Calculated properties

V2SnBaO8 (P-3m1, No. 164); HISS+SOC (remark: without LO-TO splitting); highest-frequency Γ mode without LO–TO splitting: 1036 cm^-1
L12 Mn3Ge, +2% biaxial strain in the (001) plane, other dimensions held; hybrid DFT (HSE06); total magnetic moment per atom: 3.26 μ_B/atom; vs expt.: unstrained Mn3Ge (D0_22, I4/mmm): saturation moment per atom 0.23 μB (298 K, composition Mn3.4Ge)
CaSr3Br8 (I4/mmm, No. 139), +1.5% uniaxial strain along [001]; evGW0@PBEsol; calculated Eg: 5.95 eV
SnO (Pmn21, No. 31), -1% biaxial strain in the (001) plane; r2SCAN+rVV10; E_strain: 0.648 meV atom⁻¹; average in-plane stress (tensile positive): -0.551 GPa
SrSi2-type BaSi2, +1% biaxial strain in the (111) plane; DFT (r2SCAN); E_strain: 2.116 meV atom⁻¹; average in-plane stress (tensile positive): 1.296 GPa
InBPSb (R3m, No. 160); DFT (r2SCAN) (remark: without LO-TO splitting); highest-frequency Γ mode without LO–TO splitting: 632 cm^-1
VTlF6 (R-3m, No. 166); DFT (r2SCAN); effective mass of electrons: 2.93 m₀
RuNiPd8V2 (C2/m, No. 12), +0.8% uniaxial strain along [010]; DFT (PBEsol); frequency of the lowest Γ-point optical mode (negative values denote imaginary frequencies): -58.41 cm^-1
SnTiS4 (P-3m1, No. 164), +2.25% biaxial strain in the (0001) plane, other dimensions held; HSE06+D3(BJ); calculated minimum direct energy gap: 1.395 eV
MoNbSi2 (P3m1, No. 156), on the lattice of NbMoAs2; HSE12s; calculated Eg: 0.00 eV
ScGa2AlN4 (Pmm2), +3% uniaxial strain along [100]; N12; E_strain: 7.827 meV atom⁻¹; tension-positive uniaxial stress: 7.025 GPa
LiRh2Zr (P4/mmm, No. 123), +3.6% shear strain between [110] and [001]; hybrid DFT (HSE06); frequency of the lowest Γ-point optical mode (negative values denote imaginary frequencies): 128.7 cm^-1
Nb2In (I4/mmm); DFT (PBEsol); DOS within ~0.2 eV of EF: 0.885 states/eV per atom; avg. Fermi velocity vF: 3.279 10⁵ m/s; Hill shear modulus: 67.23 GPa; polycrystalline Young's modulus (Hill): 174.7 GPa; stiffness matrix element C11: 213.4 GPa; stiffness matrix element C12: 147.2 GPa
SrTaN2 (R-3m), on the lattice of CaTaN2; PBEsol+SOC; DOS within ~0.2 eV of EF: 0.338 states/eV per atom; avg. Fermi velocity vF: 5.831 10⁵ m/s
RhMoNb6 (Cmmm, No. 65); DFT (PBEsol); cell volume per atom: 16.6 A^3/atom
NbTiGe (Pmm2, No. 25); TASK; DOS within ~0.2 eV of EF: 0.473 states/eV per atom
HgZnTe2 (P3m1, No. 156); DFT (PBEsol); ΔEf: -0.25 eV per atom
InCr2 (I4/mmm, No. 139); vdW-DF3-opt1; frequency of the lowest Γ-point optical mode (negative values denote imaginary frequencies): 160.1 cm^-1
rhombohedral BiBaO3, +2.25% shear strain between [1-100] and [0001]; DFT (PBEsol) (remark: doubtful: the cells may differ in a second way, such as a distortion that only some of them made, so their differences needn't come from the stated change; without LO-TO splitting); highest-frequency Γ mode without LO–TO splitting: 482 cm^-1; vs expt.: unstrained BiBaO3 (monoclinic distorted perovskite, C2/m): highest zone-centre phonon 570 cm⁻¹ (Raman scattering)
GaNaAs (C2/m, No. 12), at 3 GPa; PET-MAD-S 1.6 (machine-learned potential); frequency of the lowest Γ-point optical mode (negative values denote imaginary frequencies): 85.69 cm^-1
In5Al7Ru4 (Cm, No. 8); DFT (r2SCAN); average distance d_avg from In to the 2 nearest atoms: 2.630 angstrom; average distance d_avg from Al to the 2 nearest atoms: 2.554 angstrom
Li3ClI2 (Imm2); mTASK; effective mass of electrons: 0.51 m₀
Al2IrRu2Mo (I4mm, No. 107); optPBE-vdW (remark: doubtful); mixing energy relative to MoIr3Al2 and MoRu3Al2 in the P4/mmm structure: -20.90 meV atom⁻¹
ZnTl2Se4 (I-42m); DFT (r2SCAN); effective mass of electrons: 0.07 m₀
V2ZrHfGe2 (I4mm, No. 107); PET-OMAD-S (machine-learned potential); cell volume per atom: 16.3 A^3/atom
Bi2O3 (R-3c, No. 167); DFT (PBEsol); cell volume per atom: 15.9 A^3/atom; vs expt.: Bi2O3 (P-421c): volume 16.91 Å³/atom (diffraction)
2H-CuAlO2 (P63/mmc), +2% biaxial strain in the (11-20) plane; DFT (PBEsol); frequency of the lowest Γ-point optical mode (negative values denote imaginary frequencies): 80.70 cm^-1; κl,avg (300 K): 47.12 W m⁻¹ K⁻¹; κ_lat ⊥ c at 300 K: 41.52 W m⁻¹ K⁻¹; lattice thermal conductivity κL along c at 300 K: 58.30 W m⁻¹ K⁻¹; isotropic average of the lattice thermal conductivity tensor at 300 K in the absence of isotopic disorder: 47.67 W m⁻¹ K⁻¹; vs expt.: unstrained CuAlO2 (delafossite, R-3m): thermal conductivity 3.5 W/(m K) (298 K, bulk material), thermal conductivity 3.5 W/(m K) (298 K)
AlGa5P4As2 (P3m1, No. 156), -1% uniaxial strain along [11-20]; DFT-LDA; cell volume per atom: 20.7 A^3/atom
LiKF2 (C2/m, No. 12); DFT (PBEsol); cell volume per atom: 14.3 A^3/atom
AgCoV4 (P4/mmm, No. 123); PBEsol+DMFT; maximum PM-phase persistent d-shell moment: 0.353 μB; maximum instantaneous local moment of a d shell: 1.990 μB; quasi-particle mass in units of the bare band mass: 1.403
Ni2NbMg (P4/mmm, No. 123); DFT (PBEsol); Hill shear modulus: 59.26 GPa; polycrystalline Young's modulus (Hill): 154.7 GPa; stiffness matrix element C11: 189.0 GPa; stiffness matrix element C12: 90.34 GPa; stiffness matrix element C13: 112.0 GPa; stiffness matrix element C33: 184.1 GPa
Rb2ThPbSeS3 (Pm); DFT (PBEsol); frequency of the lowest Γ-point optical mode (negative values denote imaginary frequencies): 43.15 cm^-1; direction-averaged optical dielectric constant: 5.744; mean long-wavelength refractive index: 2.397